Computed values

When NaSbSe2 (R3m) is calculated with HSE06, the calculated smallest direct gap is 1.421 eV. In the lab, NaSbSe2 (Fm-3m) shows a band gap of 1.3 eV (298 K, approximate).
We ran HSE06 on trigonal ordered Ga<sub>0.5</sub>Al<sub>0.5</sub>As (P3m1, no. 156) (+1% biaxial strain parallel to (0001)) and found that its calculated smallest direct gap is 1.457 eV.
We ran r²SCAN+D3(BJ) on SbH (Ama2) (remark: doubtful: the gap is so narrow that the bands may be crossed or inverted) and found that its calculated smallest direct gap is 0.072 eV.
We ran HSE06 on cubic C (Fd-3m, no. 227) (+1.5% biaxial strain parallel to (110)) and found that its calculated smallest direct gap is 6.582 eV. In experiments on unstrained C (diamond, Fd-3m), the smallest direct gap is 7.12 eV (single crystal, 133 K, reflectance).
We ran HSE06 on tetragonal CdSiN<sub>2</sub> (I-42d, no. 122) ((001) biaxial strain, ε<sub>∥</sub> = -2.25%, ε<sub>⊥</sub> = 0) and found that its calculated smallest direct gap is 3.927 eV.
We ran HLE17 on Hf2TiSiC4 (P3m1) (at 4 GPa) and found that its calculated smallest direct gap is 1.354 eV.
We ran WC on tetragonal MgZn<sub>2</sub>O<sub>3</sub> (I4/mmm, no. 139) (4.5 GPa) and found that its calculated smallest direct gap is 2.843 eV. Experiment gives MgZn2O3 (alloy, P63mc) a band gap of 3.99 eV (film, optical transmission).
When trigonal ordered Ga<sub>0.625</sub>Al<sub>0.375</sub>As (P3m1, no. 156) is calculated with HSE06, the calculated smallest direct gap is 1.645 eV.
When orthorhombic Ba<sub>2</sub>CdO<sub>3</sub> (Immm, no. 71) is calculated with HSE06, the calculated smallest direct gap is 3.228 eV.
We ran LDA on rhombohedral TiBr<sub>2</sub> (R3m, no. 160) (in the TiCl<sub>2</sub> lattice) and found that its calculated smallest direct gap is 1.060 eV.
We ran DD-PBE0 on orthorhombic InGa<sub>2</sub>Al<sub>3</sub>P<sub>6</sub> (Pmm2, no. 25) and found that its calculated smallest direct gap is 2.002 eV.
When half-Heusler NbIrSn is calculated with r²SCANh, the calculated smallest direct gap is 1.894 eV.
When rhombohedral SrPbF<sub>6</sub> (R-3, no. 148) is calculated with DD-PBE0, the calculated smallest direct gap is 7.514 eV.
We ran LDA on 2H-GaP (+1% biaxial strain parallel to (11-20)) and found that its calculated smallest direct gap is 1.234 eV. Measurements on GaP (P63mc) find a band gap of 2.19 eV (nanostructure, film, 10 K, photoluminescence excitation).
When monoclinic LuBiO<sub>4</sub> (P2/c, no. 13) is calculated with PBEsol, the calculated smallest direct gap is 0.509 eV.
We ran LDA on F3 K1 Rb2 (I4/mmm, no. 139) (remark: doubtful: it relaxed to a cell whose proportions differ from the given one's by over 8%) and found that its calculated smallest direct gap is 3.102 eV.
We ran PBEsol on monoclinic Ba<sub>4</sub>SiGeS<sub>4</sub>Se<sub>4</sub> (Pm, no. 6) (+1.5% uniaxial strain parallel to [010]) and found that its calculated smallest direct gap is 2.051 eV.
We ran mBJ on trigonal InGaAlN<sub>3</sub> (P3m1, no. 156) (+2% uniaxial strain parallel to [0001]) and found that its calculated smallest direct gap is 1.621 eV.
We ran r²SCAN on ilmenite-type ZnTiO3 (R-3) and found that its calculated smallest direct gap is 3.505 eV. Measurements on it find a band gap of 3.06 eV.
We ran HSE06 on trigonal HfSn<sub>2</sub>SSe<sub>5</sub> (P3m1, no. 156) and found that its calculated smallest direct gap is 1.722 eV.
When pyrite-type SiO<sub>2</sub> is calculated with vdW-DF3-opt1, the calculated smallest direct gap is 4.321 eV. Experiment gives SiO2 (P42/mnm) an optical gap of 8.75 eV (single crystal, 290 K, optical absorption threshold).
When Cs2O8IBr (I-4m2) (+0.5% biaxial strain in the (001) plane) is calculated with HSE06, the calculated smallest direct gap is 4.641 eV.
We ran M06 on NaCuF6 (R-3m) (at 1.5 GPa) and found that its calculated smallest direct gap is 3.172 eV.
We ran TPSSh on cubic Sr<sub>3</sub>GeO<sub>5</sub> (P-43m, no. 215) and found that its calculated smallest direct gap is 3.493 eV.